Computed values

With BLYP, we obtain for the (110) face of B2 AlRu (4.2 Å slab) a calculated energy gap of 0.00 eV. In the lab, bulk AlRu (Pm-3m) shows a band gap of 0 eV (metallic, no gap).

With r2SCAN, we obtain for Li4Mn3FeAs4O16 (space group Pm) (remark: not the ground state) a maximum local spin moment of 4.195 Bohr magnetons and an excess enthalpy over a mechanical mixture of Pnma LiMnAsO₄ and Pnma LiFeAsO₄ of 0.841 meV atom⁻¹.

Calculations on a nanosheet of H₂FeO₂ with HSE03 yield a maximum local spin moment of 3.700 Bohr magnetons.

With r²SCAN0, we obtain for neutral S on the Se site (S_Se) (site 1 of 3) in InGa₃Se₃S (space group P3m1) (periodic cell with 32 atoms) a calculated widest DOS gap near the Fermi level E_F of 2.592 eV and a calculated E_LUMO − E_HOMO of 2.592 eV.

Calculations on the (110) face of WGeSi (space group I4mm) (11.6 Å slab) with SCAN (remark: doubtful: it includes the strain energy of another functional's geometry) yield a specific surface energy of 2.30 J m⁻².

Calculations on the (001) face of naquite (FeSi) (8.8 Å slab) with MACE-MPA-0 (machine-learned potential) yield a specific surface energy of 2.09 J m⁻².

With PBEsol, we obtain for the (101) face of ThCr2Si2-type SrCo₂P₂ (10.6 Å slab) (remark: doubtful) a density of states N(E) averaged over approximately E_F ± 0.2 eV of 0.647 states/eV per atom.

With r2SCAN, we obtain for K₂Ag₂SiGeO₆ (space group C2) a calculated widest DOS gap near the Fermi level E_F of 1.734 eV and a calculated E_LUMO − E_HOMO of 1.734 eV.

With HSE06@PBE, we obtain for Na2Bi2SO3 (space group Imm2) a calculated energy gap of 2.18 eV.

With PBEsol, we obtain for the (112̄0) face of Ga₃AlN₄ (space group P3m1) (6.3 Å slab) an ionization energy of 5.92 eV.

Calculations on Ta₃Nb (space group Fm3̄m) with PBEsol yield a longitudinal sound speed in the polycrystalline material of 4.385 km s⁻¹, a v_t (polycrystal) of 2.075 km s⁻¹ and a Debye temperature (elastic) of 267.1 K. In experiments on Nb0.25Ta0.75 (alloy, Im-3m), the Debye temperature is 260 K.

With SevenNet-0 (machine-learned potential), we obtain for ScGaTa₂O₈ (space group Cm) a G_VRH of 39.03 GPa, a Young's modulus E in the Hill approximation of 104.5 GPa, an ω_max(Γ) of the simulation cell of 949.0 cm⁻¹, a VRH Poisson's ratio of 0.338, a longitudinal sound speed in the polycrystalline material of 5.007 km s⁻¹ and a v_t (polycrystal) of 2.475 km s⁻¹.

With r2SCAN, we obtain for CrSBr (space group Pmmn) a maximum local spin moment of 2.821 Bohr magnetons. In the lab, it shows an ordered moment of 3.09 μB (for Cr, at 1.8 K, by neutron diffraction, on a powder).

Calculations on the (11-20) surface of InAl2NP2 (space group P3m1) (5.6 Å film) with LDA yield a CBM depth below vacuum of 4.63 eV.

With LAK, we obtain for a neutral vacancy on the Hf sublattice (V_Hf) in Ti₂HfCN₂ (space group P3̄m1) (periodic cell with 24 atoms) a density of states N(E) averaged over approximately E_F ± 0.4 eV of 0.205 states/eV per atom.

With MACE-MPA-0 (machine-learned potential), we obtain for InAlGa₂Sb₄ (space group Pmm2) a longitudinal sound speed in the polycrystalline material of 3.902 km s⁻¹, a v_t (polycrystal) of 2.125 km s⁻¹ and a Debye temperature (elastic) of 224.0 K.

Calculations on Si₄GeC₃ (space group P3m1) with GFN1-xTB (tight binding) yield a density of states N(E) averaged over approximately E_F ± 0.4 eV of 0.241 states/eV per atom.

With SevenNet-l3i5 (machine-learned potential), we obtain for the (100) face of Ir₃Rh (space group I4/mmm) (3.8 Å slab) a specific surface energy of 1.43 J m⁻².

Calculations on a W substitutional on Mo (W_Mo) (next to 5 Ge and 4 Si) in MoGeSi (space group Pmn2₁) (25% W substitution) with PW91 yield a density of states N(E) averaged over approximately E_F ± 0.4 eV of 0.121 states/eV per atom.

With PBEsol, we obtain for the (001) face of Sc₂GaN₃ (space group I4/mmm) (19.7 Å slab) an ionization energy of 3.53 eV.

Calculations on the (001) face of HfSnO₄ (space group P2₁/c) (10.7 Å slab) with LDA yield an ionization energy of 6.99 eV.

Calculations on the (001) face of fcc Ir (space group Fm3̄m) (7.7 Å slab) with AM05 (remark: doubtful: it includes the strain energy of another functional's geometry) yield a specific surface energy of 3.33 J m⁻².

Calculations on GaVC₂ (space group R3m) with optB86b-vdW yield a calculated energy gap of 0.52 eV.

With PBEsol, we obtain for the (100) face of TaVN (space group P4/nmm) (4.6 Å slab) a mean nearest-neighbour (NN) spacing of 2.003 Å, a slab thickness between the outermost nuclei of 3.113 Å and a min. internuclear distance of 1.917 Å.

With LDA, we obtain for a nanosheet of Y₂Se₃ (space group R3̄m) (N = 3 layers) a cleavage energy of 0.18 J m⁻².

With PET-OMat-S (machine-learned potential), we obtain for a Br substitutional on S (Br_S) in MgCdSSe (space group R3m) (1 in every 7 substituted) a substitution energy of 0.43 eV.

With PBE, we obtain for TiSn2Se6 (space group R-3) a density of states N(E) averaged over approximately E_F ± 0.4 eV of 0.461 states/eV per atom.

Calculations on the (100) face of TaNbAsP (space group Imm2) (5.1 Å slab) with RPBE yield a density of states N(E) averaged over approximately E_F ± 0.2 eV of 0.806 states/eV per atom.

With rev-vdW-DF2, we obtain for the (101) surface of Pt2Si (space group I4/mmm) (16.4 Å film) a density of states N(E) averaged over approximately E_F ± 0.2 eV of 0.299 states/eV per atom.

Calculations on a neutral H interstitial in CrPb2O5 (space group C2/m) (32-atom cell, from the pure elements) with r2SCAN yield an E_f of 0.13 eV.

With HSE06@PBE, we obtain for the (010) face of GaAl₄AsSb₄ (space group P1) (6.5 Å slab) a calculated energy gap of 0.65 eV.

With LDA, we obtain for the (010) face of pyrite-type PdSe₂ (6.3 Å slab) (remark: doubtful) a density of states N(E) averaged over approximately E_F ± 0.2 eV of 0.262 states/eV per atom.